vdW-DF-cx gives a Ge_Sb center (next to 4 Al) in GaAl3PSb2As (Pm) (1 out of 8) (remark: doubtful: it includes the strain energy of another functional's geometry) a substitution energy E_sub of 0.7 eV.
DFT-PBE gives a (001)-oriented MoPt2-type VNi2 surface (thickness t = 15.0 Å) a workfunction of 4.5 eV.
PET-OMAD-S (machine-learned potential) predicts that Mg3Cu2Ag3 (C222) has a V/N of 16 Å3/atom.
DFT-PBEsol gives cubic perovskite BaNbO3 (Pm-3m) a V/N of 14 Å3/atom. When it is measured, the volume is 13.18 Å³/atom (diffraction).
PBE0@PBE gives GaAs a calculated band gap of 1.5 eV. Experiment gives it a band gap of 1.42 eV (zincblende, 297 K, earlier measurement quoted from literature).
DFT-PBE predicts that Na3LiSb2Nb2O12 (R3) has a V/N of 12 Å3/atom.
vdW-DF-C09 gives ZrCuSn2 (P4/nmm) a density of states N(E) averaged over approximately E_F ± 0.2 eV of 0.482 states/eV per atom.
DFT-r2SCAN gives the (001) surface of B20 NiSi (P213) (4.5 Å film) a density of states N(E) averaged over approximately E_F ± 0.2 eV of 0.384 states/eV per atom.
DFT-PBEsol gives Sb substituting for Si (site 4 of 5) in Sn3Si5 (P1) (1 in 20) a density of states N(E) averaged over approximately E_F ± 0.4 eV of 0.211 states/eV per atom.
DFT-PBEsol predicts that AuCuSn2 (Pnnm) has a V/N of 20 Å3/atom.
HSE06@PBE predicts that a sheet of InS (R3m) (1 layer) has a calculated smallest direct gap of 2.719 eV. In the lab, bulk InS (Pnnm) shows a smallest direct gap of 2.45 eV (single crystal, 290 K, electroreflectance).
MACE-MPA-0+D3(BJ) (machine-learned potential) gives a (100)-oriented t-HfO2 surface (thickness t = 5.3 Å) an E_surf of 2.0 J m-2.
DFT-PBEsol predicts that a (11-20)-oriented SnSi2Ge3 surface (P3m1) (hydrogen-terminated film, 6.1 Å thick) has an E_surf with the bulk solid and H2 molecules as reference states of 0.242 J m-2.
PET-MAD-S 1.6 (machine-learned potential) gives a (11-20)-oriented InPb surface (R-3m) (thickness t = 3.5 Å) an E_surf of 0.4 J m-2.
DFT-PBEsol predicts that a neutral V_Sn center in cubic BaSnO3 (40-atom supercell) has an average nearest-neighbor outward relaxation at the defect site of 0.095 Å and a greatest distance moved by any host atom of 0.126 Å.
PET-MAD-S 1.6+D3(BJ) (machine-learned potential) gives a (11-20)-oriented TiSiC2 surface (R3m) (thickness t = 6.3 Å) an E_surf of 2.4 J m-2.